Calculated properties

Crystal	Symmetry	Case	Functional	Average volume per atom [Å³/atom]	measured
Al2 O5 Sn1 Zn1	I4mm	-	r2SCAN+rVV10	13.0	-
Cd1 Se1	I432	-	r2SCAN+rVV10	44.1	Cd1 Se1 (P63mc): volume = 28.05 Å³/atom (diffraction)
orthorhombic NbO(PO4)	-	-	r2SCAN	14.6	volume = 14.25 Å³/atom (diffraction)
Mn2 N2 Ra1	I4/mmm	-	r2SCAN	15.3	-
Bi2 Si1 Te5	P-1	-	r2SCAN+rVV10	34.0	-
Ni9Rh4In3	P-43m	-	r2SCAN	13.2	-
Bi1 O6 Os1 Ti1	R3	-	HSE06	12.9	-
BiP2O6F	P42/mcm	-	r2SCAN+rVV10	14.8	-
Hf2SnO5	Pca21	-	r2SCAN+rVV10	12.9	-
O5 Zn3 Zr1	Pc	no spin	r2SCAN	11.6	-
C3 N6 Ti2	P6_322	-	r2SCAN	11.8	-
ZrMo2O7	P21/c	no spin	r2SCAN+rVV10	11.5	-
As2 Te1 Zr2	P-3m1	-	r2SCAN+rVV10	23.3	-
Al3 Mo2 Sr3	Amm2	-	r2SCAN	30.2	-
La2 S6 Ti1 W1	P-1	no spin	r2SCAN+rVV10	19.6	-
Ge1 Pt4	P-1	-	r2SCAN	15.4	-
N2 Nb1	Immm	-	r2SCAN	12.9	-
TiGeMoO6	P-1	-	HSE06	10.1	-
Co2 Cu1 Se3	P-3m1	-	r2SCAN	17.8	-
K2 Nb1 O6 Os1	Fm-3m	-	HSE06	12.2	-
Co1 Ge7	P-1	-	r2SCAN	20.4	-
In3 Ni1 O6	R-3	-	r2SCAN+U	12.1	-
Bi1 Co5 Ti1	P6_3mc	-	r2SCAN	13.8	-
Ni2N3O3F7	Cm	-	r2SCAN+rVV10	11.1	-